Simulation summary

rhombohedral La3AcTi4O14 in R-3m, rhombohedral
functional: r²SCAN+U
atomic volume: 13.1 A^3/atom

clathrate-I Ba4Pt3Si20
functional: r2SCAN meta-GGA
atomic volume: 20.7 A^3/atom

tetragonal TlAg16Ga7B8O32 in I-4, tetragonal
functional: r²SCANh
atomic volume: 11.4 A^3/atom

orthorhombic Ba2TaAs3 in Pnma, orthorhombic
functional: r²SCAN+rVV10
atomic volume: 31.4 A^3/atom

β-SnWO4
functional: r2SCAN meta-GGA
atomic volume: 16.6 A^3/atom
experimental value: SnWO4 (Pnna): volume = 13.65 Å³/atom (diffraction)

Ta6C5 in C2/m
functional: r2SCAN meta-GGA
atomic volume: 12.0 A^3/atom

orthorhombic KNaSnS3 in Pnma, orthorhombic
functional: r2SCAN meta-GGA
atomic volume: 28.5 A^3/atom

tetragonal Tl2CdGeS4 in I-42m, tetragonal
functional: r2SCAN meta-GGA
atomic volume: 25.2 A^3/atom